{"compound": "Cd4Zn3Se7", "space_group": "R3m, No. 160", "method": "DFT-PBEsol", "lowest zone-center optical phonon frequency (negative if imaginary) [cm⁻¹]": 20.94, "κ_l,avg (300 K) [W/mK]": 4.113, "κ_L (⊥ c, 300 K) [W/mK]": 4.296, "κ_L along the c axis at room temperature [W/mK]": 3.747, "mean phonon thermal conductivity κ_ph at room temperature, excluding phonon-isotope scattering [W/mK]": 4.190}
{"compound": "L10 NiFe", "system": "[100] axis strained uniaxially by +3%", "experiment": "unstrained NiFe (P4/mmm): volume = 11.49 Å³/atom (diffraction)", "method": "DFT (LDA)", "average volume per atom [A^3/atom]": 10}
{"compound": "Zr3Ti3Ge2As", "space_group": "P-62m, No. 189", "system": "-1% isotropic strain within the (0001) plane", "method": "DFT (r2SCAN)", "lattice parameter a [Å]": 6.971, "lattice constant c [Å]": 3.805, "D_calc [g/cm^3]": 6.611, "mean nearest-neighbour (NN) spacing [Å]": 2.677, "shortest Ge nearest-neighbour distance [Å]": 2.681, "maximum first-shell bond length around germanium [Å]": 2.846}
{"compound": "Fe2P-type Pd2Ge", "method": "HSE12s", "average volume per atom [A^3/atom]": 15}
{"compound": "chalcopyrite magnesium silicon diphosphide", "system": "under uniaxial strain of -2.25% in the [001] direction, other dimensions fixed", "experiment": "unstrained MgSiP2 (chalcopyrite, I-42d): band gap = 2.34 eV (UV-vis-NIR transmittance)", "method": "hybrid DFT (HSE06)", "calculated min. direct gap [eV]": 1.864}
{"compound": "ScAlN2", "space_group": "P-4m2, No. 115", "system": "at 6 GPa", "method": "DFT (r2SCAN)", "average volume per atom [A^3/atom]": 12}
{"compound": "CoNiCu2", "space_group": "I-4m2, No. 119", "method": "DFT (LDA)", "net magnetization [Bohr magnetons per atom]": 0.5}
{"compound": "BiSb3Te6", "space_group": "Cm, No. 8", "method": "HSE06+D3(BJ)", "remark": "doubtful: it includes the strain energy of another functional's geometry", "alloy formation enthalpy from the R3m parent compounds Bi2Te3 and Sb2Te3 [meV/atom]": 0.868}
{"compound": "In2Ga2P2SbAs", "space_group": "P2, No. 3", "method": "revPBE0", "average volume per atom [A^3/atom]": 26}
{"compound": "HfZrNi4B4", "space_group": "Cmmm, No. 65", "system": "sheared by +3.6% between the [001] and [010] axes", "method": "DFT (r2SCAN)", "DOS within ~0.2 eV of E_F [states/eV per atom]": 0.511, "strain energy [meV/atom]": 7.110, "shear stress τ [GPa]": 6.311}
{"compound": "MgCu2VTe4", "space_group": "I-42m, No. 121", "method": "DFT (r2SCAN)", "net magnetization [Bohr magnetons per atom]": 0.1}
{"compound": "LaTiNi2Ge2", "space_group": "P-3m1, No. 164", "method": "DFT (r2SCAN)", "DOS within ~0.2 eV of E_F [states/eV per atom]": 0.588, "polarization-averaged intraband plasma energy [eV]": 3.139, "unscreened plasma energy in the basal plane [eV]": 3.051, "intraband plasma energy for polarisation parallel to the c axis [eV]": 3.310, "direction-averaged ρλ [10⁻¹⁶ Ω m²]": 18.15, "product of resistivity and electron mean free path in the ab plane [10⁻¹⁶ Ω m²]": 18.66}
{"compound": "Hg5Se4Te", "space_group": "R3m, No. 160", "system": "[0001] axis strained uniaxially by +2.4%", "method": "Stillinger-Weber (force field)", "remark": "without LO-TO splitting", "maximum zone-center phonon frequency (no LO-TO splitting) [cm⁻¹]": 211}
{"compound": "NaLiTa2S4", "space_group": "P-3m1, No. 164", "method": "RPA@r2SCAN", "E_form [eV atom⁻¹]": -1.5}
{"compound": "Ga2AlP2Sb", "space_group": "I-4m2, No. 119", "system": "at 4.5 GPa", "method": "DFT (r2SCAN)", "lattice parameter a [Å]": 3.957, "lattice constant c [Å]": 16.66, "D_calc [g/cm^3]": 4.458, "mean nearest-neighbour (NN) spacing [Å]": 2.388, "shortest Sb nearest-neighbour distance [Å]": 2.545, "maximum first-shell bond length around antimony [Å]": 2.545}
{"compound": "Cr2Ru5Ir", "space_group": "I4/mmm, No. 139", "method": "PET-OMat-S (machine-learned potential)", "remark": "not the ground state", "Hill-averaged shear modulus G_H [GPa]": 145.9, "VRH Young's modulus [GPa]": 368.5, "highest zone-center phonon frequency of the computed cell [cm⁻¹]": 230.5, "Poisson's ratio (Voigt–Reuss–Hill average)": 0.263, "longitudinal sound velocity v_l (polycrystalline) [km s⁻¹]": 6.054, "aggregate shear-wave velocity V_S [km s⁻¹]": 3.434}